First-principles data

* delafossite AgAlO₂ (R3̄m, no. 166): PET-MAD-S 1.6 (machine-learned potential) mean atomic volume 11.0 Å³/atom [experiment: AgAlO2 (P63/mmc): volume 11.09 Å³/atom (diffraction)]
* ScYN₂ (P4/mmm, no. 123): PBEsol mean atomic volume 12.8 Å³/atom